Simulation summary

With HSE06, we obtain for ZnCo2O4 (Fd-3m) an a of 8.052 Å. Measurements on it find a = 8.047 Å (spinel).

With LAK, we obtain for L21 Co2MnGe a spin magnetic moment of Co of 1.17 μB and a spin magnetic moment of Mn of 3.34 μB. Measurements on Co2MnGe (Fm-3m) find an ordered moment of 0.93 μB (for Co, XMCD) and an ordered moment of 3.6 μB (L21, for Mn).

With r2SCAN, we obtain for Na2O2 (P-62m) a calculated band-gap energy of 2.5 eV.

Calculations on Th3N4 (R-3m, no. 166) with rev-vdW-DF2 yield an a of 3.875 Å and a c-axis lattice parameter of 27.196 Å. Experiment gives Th3N4 (R-3m) a = 3.871, c = 27.385 Å (hR7).

Calculations on orthorhombic perovskite NaMgF3 with revPBE+D3 yield an a of 5.554 Å, a b-axis lattice constant of 7.741 Å and a c-axis lattice parameter of 5.403 Å. As measured, it has a = 5.489, b = 7.669, c = 5.362 Å (300 K, diffraction, on the paper's own axes).

Calculations on Nowotny–Juza LiZnP with rVV10 yield a cell volume per atom of 16 Å3/atom. As measured, it has a volume of 16.08 Å³/atom (diffraction).

Calculations on CaGeO3 perovskite (Pnma, no. 62) with r2SCAN+D4 yield an a of 5.275 Å, a b-axis lattice constant of 7.432 Å and a c-axis lattice parameter of 5.249 Å. When it is measured, a = 5.27, b = 7.447, c = 5.261 Å (single crystal, 295 K, single-crystal X-ray diffraction, on the paper's own axes).

Calculations on Nb5Si3 (I4/mcm, no. 140) with r2SCAN0 yield a formation energy per atom of -0.9 eV/atom. Experimentally, it has a formation enthalpy of -486 kJ/mol, or -0.629 eV/atom (298 K).